| crystal | space group | theory | compression modulus [GPa] | experiment |
|---|---|---|---|---|
| MoTiCr2N4 | P2/m | MACE-MPA-0 (machine-learned potential) | 228 | - |
| O₇Sb₂Ti₂ | Fd3̄m, cubic | SevenNet-0 (machine-learned potential) | 167 | - |
| BaSi₂ | P6/mmm, hexagonal | PBEsol | 56 | BaSi2 (Pnma): bulk modulus = 27.94 GPa (powder, high-pressure X-ray diffraction) |
| CuO₅Zn₄ | R3m, rhombohedral | MACE-MPA-0 (machine-learned potential) | 126 | - |